Calculated properties

## C6H8N2O3 (space group C2/c), at 6 GPa
rVV10 results
volume per atom: 7 Å^3/atom
experiment: C6H8N2O3 (C2/c) at ambient pressure: volume = 9.15 Å³/atom (120 K, diffraction)

## Hf2ZrNi4Ge2Si2 (space group Immm)
r²SCAN results
volume per atom: 14 Å^3/atom

## C7H16F3NO3S (space group P-1), at 0.5 GPa
PET-OMAD-S+D3(BJ) (machine-learned potential) results
volume per atom: 9 Å^3/atom
experiment: C7H16F3NO3S (P-1) at ambient pressure: volume = 10.01 Å³/atom (173 K, diffraction)

## Sc2SbS (space group R-3m)
r²SCAN results
volume per atom: 21 Å^3/atom

## BaNi2Ga5 (space group Immm)
vdW-DF-cx results
volume per atom: 18 Å^3/atom

## hexagonal diamond silicon (space group P63/mmc), -2.4% biaxial strain in the (11-20) plane
r²SCAN results
volume per atom: 19 Å^3/atom
experiment: unstrained Si (Fd-3m): volume = 20.02 Å³/atom (diffraction)

## La2TaNbN4O2 (space group Pm)
MACE-MPA-0 (machine-learned potential) results
volume per atom: 14 Å^3/atom

## HfCoNiSi3 (space group R3m), +1% biaxial strain in the (0001) plane
r²SCAN results
volume per atom: 15 Å^3/atom